Simulation summary

Experiment gives C18H12 (C2/c) a volume of 9.49 Å³/atom (125 K, diffraction). With r2SCAN+D3(BJ), we obtain for chrysene (C18H12) a V/N of 9.2 Å³/atom.